First-principles data

| Formula | Symmetry | Method | Remark | Volume [Å³ per atom] | measured |
|---|---|---|---|---|---|
| zircon-type EuVO4 | - | revPBE | - | 14.8 | - |
| α-BaZn2As2 | Pnma | BEEF-vdW | - | 24.3 | volume 23.19 Å³/atom (diffraction) |
| CdSc2S4 thiospinel | - | LAK | - | 23.0 | - |
| sulvanite Cu3NbSe4 | - | vdW-DF2 | - | 25.6 | - |
| graphite (C) | P6_3/mmc, #194 | OFR2 | - | 8.9 | volume 8.82 Å³/atom (diffraction) |
| face-centered cubic Pd | - | optB86b-vdW | - | 14.9 | volume 14.75 Å³/atom (diffraction) |
| InPS4 | I-4, #82 | PBE+D3 | - | 23.7 | volume 23.87 Å³/atom (diffraction) |
| Tl4Nb2S11 | P-1, #2 | vdW-DF3-opt2 | - | 25.3 | volume 25.44 Å³/atom (diffraction) |
| full-Heusler Co2TiSn | - | r2SCAN+D4 | - | 13.8 | volume 13.96 Å³/atom (diffraction) |
| Na2Be4(B2O5)(BO3)2 | P1, #1 | DFT-LDA | - | 9.2 | - |
| LiNO3 | R-3c | GGA-PBE | - | 10.1 | - |
| chalcopyrite AgFeSe2 | I-42d, #122 | B3LYP | - | 25.8 | - |
| zinc-blende ZnS | F-43m, #216 | MS2 | - | 19.5 | volume 20.51 Å³/atom (diffraction) |
| CeMoO4Cl | Pc | revPBE | - | 16.8 | volume 15.71 Å³/atom (297 K, diffraction) |
| Cs2CdGe3S8 | P2_12_12_1, #19 | PBE0 | - | 31.4 | volume 28.32 Å³/atom (293 K, diffraction) |
| FeSi-type MnSi | - | RPBE | - | 11.7 | volume 11.82 Å³/atom (diffraction) |
| Bi3O4Cl | C2/c, #15 | r2SCAN meta-GGA | - | 19.1 | volume 18.66 Å³/atom (293 K, diffraction) |
| SrGeO3 | Pm-3m, #221 | r2SCAN+rVV10 | - | 10.9 | SrGeO3 (C2/c): volume 15.91 Å³/atom (293 K, diffraction) |
| RbBiGeS4 | P2_1/c, #14 | r2SCAN0 | - | 28.4 | volume 27.41 Å³/atom (153 K, diffraction) |
| LiSrAl3N4 | P-1, #2 | BLYP | - | 12.0 | - |
| β-HfB2O5 | - | DFT-LDA | - | 8.2 | - |
| NaCl-type NaI | - | r2SCAN-L | - | 33.3 | volume 33.90 Å³/atom (diffraction) |
| Tl3VS4 | I-43m | r2SCAN meta-GGA | - | 27.3 | volume 26.41 Å³/atom (diffraction) |
| Rb3Ta2AsS11 | Cc, #9 | RPBE | it relaxed far from the starting structure | 33.2 | volume 25.67 Å³/atom (100 K, diffraction) |
| orthorhombic Ag2CrO4 | - | rev-vdW-DF2 | - | 13.8 | volume 13.99 Å³/atom (diffraction) |
| Nb2CAs MAX phase | P6_3/mmc, #194 | rVV10 | - | 14.8 | - |
| B2 TiRu | Pm-3m | optB86b-vdW | - | 14.3 | volume 14.42 Å³/atom (diffraction) |
| BaGa4Se7 | Pc | revPBE | - | 29.2 | volume 26.01 Å³/atom (93 K, diffraction) |
| BaLa2In2Se7 | Pbam | vdW-DF3-opt2 | - | 27.3 | - |
| Bi2Mo3O12 | P21/c | revPBE | - | 23.5 | volume 13.99 Å³/atom (diffraction) |
| YCl3 | C2/m | r2SCANh | - | 32.1 | volume 31.05 Å³/atom (diffraction) |
| PtCu3 | Pm-3m | OFR2 | - | 12.3 | - |